PBE+D3(BJ) run on MgCdTe2 [P3m1], (11-20) facet, 9.1 Å film finished: theoretical Eg^dir = 2.113 eV
HSE06 run on Ge2Si [Pmn21] finished: theoretical Eg^dir = 1.223 eV
PBEsol run on hafnium titanate [P-421m], (001) facet, 12.3 Å film finished: theoretical Eg^dir = 2.656 eV
HSE06 run on Ti2CO2 [I-4m2] finished: theoretical Eg^dir = 1.865 eV
HSE06 run on LaCu2InO4 [C2/m] finished: theoretical Eg^dir = 2.450 eV
LDA run on diamond (carbon) finished: theoretical Eg^dir = 5.630 eV [observed: smallest direct gap = 7.4 eV (diamond, single crystal, 300 K, type IIa, optical)]
HSE06 run on PbSbO2Br [I4mm], (100) facet, 5.9 Å film finished: theoretical Eg^dir = 2.096 eV [observed: bulk PbSbO2Br (alloy, I4/mmm): band gap = 2.67 eV (UV/Vis diffuse reflectance)]
HSE06 run on ScAlN2 [P-6m2] finished: theoretical Eg^dir = 3.100 eV
r2SCAN+D4 run on H4MgCdO4 [C2/m], sheet, 1 layer finished: theoretical Eg^dir = 3.303 eV
PBE+D3(BJ) run on In2SeS [R3m], two-dimensional (2D) nanosheet, 3 layers finished: theoretical Eg^dir = 0.988 eV
PBEsol run on w-aluminum nitride, (11-20) facet, 6.3 Å film finished: theoretical Eg^dir = 2.756 eV [observed: bulk AlN (2H, P63mc): band gap = 6.2 eV (direct)]
PBE+D3(BJ) run on LiO4I [I41/a] finished: theoretical Eg^dir = 1.674 eV
HSE06@PBE run on Ba2CdAs2 [Cmc21], (100) facet, 6.8 Å film finished: theoretical Eg^dir = 1.337 eV
PBE0@PBE run on HfO2 [P42/nmc], (100) surface, 7.2 Å film finished: theoretical Eg^dir = 6.396 eV [observed: bulk HfO2 (monoclinic, P21/c): smallest direct gap = 5.61 eV (powder, 300 K, diffuse reflectance)]
AM05 run on niningerite (magnesium sulfide) finished: theoretical Eg^dir = 3.679 eV
HSE06 run on SnSi2Ge3 [Cm] finished: theoretical Eg^dir = 1.345 eV
HSE06 run on Li2SnF6 [P-31m] finished: theoretical Eg^dir = 7.778 eV
PBE run on Ga2PAs [R3m] finished: theoretical Eg^dir = 1.261 eV [observed: GaP0.5As0.5 (alloy, F-43m): smallest direct gap = 2.04 eV (polycrystal, 1e+17 carriers per cm³, 300 K, electroreflectance)]
revPBE run on BaSrF4 [R-3m], (11-20) facet, 8.6 Å film finished: theoretical Eg^dir = 5.403 eV
HSE06 run on Ge2BiSbTe5 [Cm], (010) facet, 6.2 Å film (remark: doubtful: differences from other cells or methods may come from unequal k-meshes, smearings or other settings) finished: theoretical Eg^dir = 1.133 eV
HSE06@PBE run on zinc-blende ZnSe [F-43m] finished: theoretical Eg^dir = 2.128 eV [observed: band gap = 2.58 eV (298 K, direct)]
PBEsol run on NaLiY2Se4 [C2/m], (010) facet, 4.1 Å film finished: theoretical Eg^dir = 2.754 eV
GLLB-SC run on δ-gallium selenide finished: theoretical Eg^dir = 1.730 eV [observed: GaSe (P63mc): band gap = 3.5 eV (film, 1 layer, 77 K, scanning tunnelling spectroscopy)]
PBE run on barium hydride chloride, (100)-oriented slab, about 9 Å thick, with Sr for the outermost Ba finished: theoretical Eg^dir = 4.038 eV
HSE06@PBE run on aluminum niobate [Cmmm], (010) facet, 6.5 Å film finished: theoretical Eg^dir = 4.930 eV
LDA run on θ-Al2O3 [C2/m], (110) surface, 5.7 Å film finished: theoretical Eg^dir = 4.061 eV [observed: bulk Al2O3 (hR10, R-3c): band gap = 8.7 eV (ceramic, >99% purity)]
PBE+D3(BJ) run on MgZnSe2 [R3m], (11-20) facet, 4.1 Å film finished: theoretical Eg^dir = 2.974 eV
HSE06@PBE run on WSeTe [P-3m1] finished: theoretical Eg^dir = 1.341 eV
r2SCAN+rVV10 run on W2S3Se [Pmn21], two-dimensional (2D) nanosheet, 1 layer finished: theoretical Eg^dir = 1.961 eV
PBEsol run on InAlSb2 [R3m], (11-20) facet, 11.2 Å film finished: theoretical Eg^dir = 0.740 eV
vdW-DF-C09 run on baddeleyite-type TaNO, (001) facet, 5.2 Å film finished: theoretical Eg^dir = 1.772 eV [observed: bulk TaNO (P21/c): smallest direct gap = 2.67 eV (powder, optical)]
optB86b-vdW run on Mg2SnS3 [Immm], (010) facet, 8.2 Å film finished: theoretical Eg^dir = 1.195 eV